{"formula": "(001)-oriented Ag₄BaAs₂ surface", "sg": "P4₂/mnm", "case": "slab thickness = 6.4 Å", "xc": "vdW-DF2", "work function [eV]": 3.83}
{"formula": "Cr₂Ti", "case": "film, in (101̄0) orientation,, roughly 8 angstroms thick", "xc": "DFT-HSE06", "work function [eV]": 3.97}
{"formula": "Ag₆La₅Sr", "case": "film, in (010) orientation,, film thickness ~8 Å, {110}-oriented with respect to the parent cubic axes, Au in place of the outermost Ag", "xc": "DFT (LDA)", "work function [eV]": 3.19}
{"formula": "NbZr₃Se₈", "sg": "R3̄m", "case": "free-standing 2D crystal, 1 monolayer", "xc": "rev-vdW-DF2", "remark": "doubtful", "work function [eV]": 5.34}
{"formula": "(001)-oriented Ti₆C₂O surface", "sg": "P4₂/mnm", "case": "slab thickness = 4.6 Å", "xc": "DFT-HSE06", "work function [eV]": 3.58}
{"formula": "Ni₃Nb", "case": "film, in (0001) orientation,, roughly 13 angstroms thick", "xc": "vdW-DF", "work function [eV]": 4.57}
{"formula": "MgLaCu2", "case": "(10-10) film, about 8 Å thick, with Ag for the outermost Cu", "xc": "HSE03", "work function [eV]": 3.25}
{"formula": "Sr3Ca5", "sg": "R-3m", "case": "(11-20) surface, 6.0 Å film", "xc": "DFT-HSE06", "work function [eV]": 2.67}
{"formula": "Au4In2Sb", "sg": "R-3m", "case": "(0001) surface, 13.2 Å film", "xc": "DFT-r2SCAN", "work function [eV]": 4.46}
{"formula": "AuTa₄", "case": "film, in (001) orientation,, film thickness ~11 Å, {110}-oriented with respect to the parent cubic axes, Mo in place of the outermost Ta", "xc": "BLYP", "work function [eV]": 4.04}
{"formula": "Ta₂Se", "case": "point defect V_Ta[0] (14-fold site) in a sheet, cell size N_atoms = 54", "xc": "DFT (LDA)", "work function [eV]": 4.06}
{"formula": "(001)-oriented NaCl-type InSe surface", "case": "slab thickness = 14.5 Å", "xc": "r²SCAN+SOC", "work function [eV]": 4.26, "experiment": "InSe (R3m): work function 4.5 eV ((001) face, XPS secondary-electron cutoff)"}
{"formula": "(101)-oriented Cu₂CoSc₃ surface", "sg": "P4/mmm", "case": "slab thickness = 9.0 Å", "xc": "DFT-PBEsol", "work function [eV]": 3.48}
{"formula": "(001)-oriented Cu₄Ni₅ surface", "sg": "I4/mmm", "case": "slab thickness = 5.2 Å", "xc": "DFT-PBEsol", "work function [eV]": 4.95}
{"formula": "SnLa", "case": "film, in (001) orientation,, thickness ~13 Å, Ba replacing the outermost La atoms", "xc": "vdW-DF3-opt1", "work function [eV]": 2.78}
{"formula": "(110)-oriented Heusler AlNi₂Sc surface", "case": "slab thickness = 6.3 Å", "xc": "DFT-HSE06", "work function [eV]": 4.08}